Simulation summary

KNaTe in Pnma by HSE06 hybrid DFT => V/N 34 Å³ per atom [lab value: volume 33.78 Å³/atom (diffraction)]
CsClO4 in P4/nbm, No. 125 by r2SCAN meta-GGA => V/N 20 Å³ per atom [lab value: CsClO4 (F-43m): volume 21.01 Å³/atom (diffraction)]
MoAuAl in P4122 by r2SCAN meta-GGA => V/N 16 Å³ per atom
SiO2 in P-42_1m, No. 113 by r2SCAN meta-GGA => V/N 19 Å³ per atom [lab value: SiO2 (P3121): volume 12.62 Å³/atom (diffraction)]